{"compound": "MoSi4C5", "space_group": "P3m1", "system": "+3% uniaxial strain along [0001], other dimensions held", "method": "MACE-MPA-0 (machine-learned potential)", "E_strain [meV/atom]": 12.87, "uniaxial stress (tension positive) [GPa]": 12.55}
{"compound": "SnSi3", "space_group": "R3m", "system": "+1.5% uniaxial strain along [0001]", "method": "GFN1-xTB (tight binding)", "softest optical mode frequency at q = 0 (negative if unstable) [1/cm]": 60.39}
{"compound": "ordered Mo0.25W0.75Se1.5Te0.5", "system": "two-dimensional structure", "method": "PBE0@PBE", "remark": "doubtful", "electron affinity χ [eV]": 2.80}
{"compound": "MgSnN2", "space_group": "R3m", "system": "+1% uniaxial strain along [0001]", "method": "PBE", "softest optical mode frequency at q = 0 (negative if unstable) [1/cm]": 122.4}
{"compound": "ordered Mg0.25Cd0.25Zn0.5O", "space_group": "Amm2", "system": "-1.6% uniaxial strain along [010]", "method": "PET-OMat-S (machine-learned potential)", "softest optical mode frequency at q = 0 (negative if unstable) [1/cm]": 50.29}
{"compound": "ordered Sn0.5Ge0.5", "space_group": "R-3m", "system": "+3% biaxial strain in the (0001) plane, other dimensions held", "method": "PBEsol", "density of states within about 0.2 eV of the Fermi energy [states/eV per atom]": 0.202, "average Fermi velocity [10⁵ m/s]": 5.068, "E_strain [meV/atom]": 16.17, "average in-plane stress (σ_xx + σ_yy)/2 (tensile > 0) [GPa]": 2.903}
{"compound": "ZnSiO3", "space_group": "Cm", "system": "-2% uniaxial strain along [001]", "method": "rigid-ion Morse (force field)", "cell volume per atom [Å^3/atom]": 10.0, "measured": "unstrained ZnSiO3 (C2/c): volume = 11.05 Å³/atom (diffraction)"}
{"compound": "ordered In0.5Al0.5P", "space_group": "P-4m2", "system": "+1% uniaxial strain along [001]", "method": "PBEsol", "E_strain [meV/atom]": 0.427, "uniaxial stress (tension positive) [GPa]": 0.678}
{"compound": "ordered Sr0.5Ca0.5HfO3", "space_group": "Imm2", "method": "SevenNet-l3i5 (machine-learned potential)", "compression modulus [GPa]": 159}
{"compound": "VC", "space_group": "Fm-3m", "system": "on the lattice of TiC", "method": "AM05", "density of states within about 0.2 eV of the Fermi energy [states/eV per atom]": 0.656, "average Fermi velocity [10⁵ m/s]": 4.174}
{"compound": "AgCuPdSn", "space_group": "Pm", "method": "r²SCAN+rVV10", "density of states within about 0.2 eV of the Fermi energy [states/eV per atom]": 0.331}
{"compound": "GaN", "system": "at 1.5 GPa", "method": "r²SCAN+rVV10", "cell volume per atom [Å^3/atom]": 11.2, "measured": "GaN (P63mc) at ambient pressure: volume = 11.52 Å³/atom (diffraction)"}
{"compound": "VW2Ge3Si3", "space_group": "Cm", "system": "-1.5% biaxial strain in the (001) plane", "method": "PBE", "density of states within about 0.2 eV of the Fermi energy [states/eV per atom]": 0.320}
{"compound": "LaLuAl2O6", "space_group": "P4/mmm", "system": "at 7.5 GPa", "method": "HSE06@PBE", "calculated direct band gap [eV]": 5.497}
{"compound": "FeCo2NiB4", "space_group": "Pm", "system": "-1% uniaxial strain along [010]", "method": "PET-OMat-S (machine-learned potential)", "E_strain [meV/atom]": 0.525, "uniaxial stress (tension positive) [GPa]": -2.211}
{"compound": "RuIr", "space_group": "P4/mmm", "method": "PBEsol", "remark": "without LO-TO splitting", "highest-frequency Γ mode without LO–TO splitting [1/cm]": 180}
{"compound": "wurtzite BeO", "space_group": "P63mc", "method": "HSE06@PBE", "calculated E_gap [eV]": 9.29, "measured": "band gap = 10.59 eV (ground-state structure, not zinc-blende; at Γ)"}
{"compound": "InGa3Se4", "space_group": "P3m1", "method": "LDA", "remark": "doubtful: it includes the strain energy of another functional's geometry", "enthalpy of formation [eV per atom]": -0.53}
{"compound": "HfTi2N3", "space_group": "P-3m1", "method": "LDA (VWN)", "density of states within about 0.2 eV of the Fermi energy [states/eV per atom]": 0.352}
{"compound": "SnSi", "space_group": "F-43m", "system": "-1.5% biaxial strain in the (111) plane", "method": "PBEsol", "cell volume per atom [Å^3/atom]": 26.3}
{"compound": "zinc-blende AlP", "system": "at 6 GPa", "method": "r²SCAN+D3(BJ)", "cell volume per atom [Å^3/atom]": 19.2}
{"compound": "ordered W0.25Mo0.75", "space_group": "Pmma", "method": "PBEsol", "density of states within about 0.2 eV of the Fermi energy [states/eV per atom]": 0.577}
{"compound": "Ni", "system": "+2.4% biaxial strain in the (111) plane", "method": "PBEsol", "net magnetization [μB/atom]": 0.64, "measured": "unstrained Ni (Fm-3m): saturation moment per atom = 0.6 μB (bulk value)"}
{"compound": "Ba2PbSn3O9", "space_group": "P4/mmm", "system": "+3.6% shear strain between [100] and [001]", "method": "PBE", "average nearest-neighbor distance [Å]": 2.239, "minimum first-shell distance around Ba [Å]": 2.906, "maximum first-shell bond length around barium [Å]": 3.005}